compound & space group & system & theory & result & lab value \\
\hline
Ta$_{3}$Ge$_{2}$Si$_{4}$ & No. 5 & (001) face, t$_{film}$ = 20.0 Å & PBE & work function 4.32 eV & - \\
HfZrTi$_{2}$Se$_{8}$ & No. 10 & - & LDA & density of states within about 0.4 eV of the Fermi level 0.255 states/eV per atom & - \\
CdZn$_{2}$Se$_{3}$ & No. 156 & (11$\bar{2}$0) face, t$_{film}$ = 8.3 Å & PBE & surface energy 0.25 J/m2 & - \\
CeSi & No. 62 & - & PBEsol & net magnetic moment 0.26 μB/atom & saturation moment per atom 0.875 μB (orthorhombic FeB-type, single crystal) \\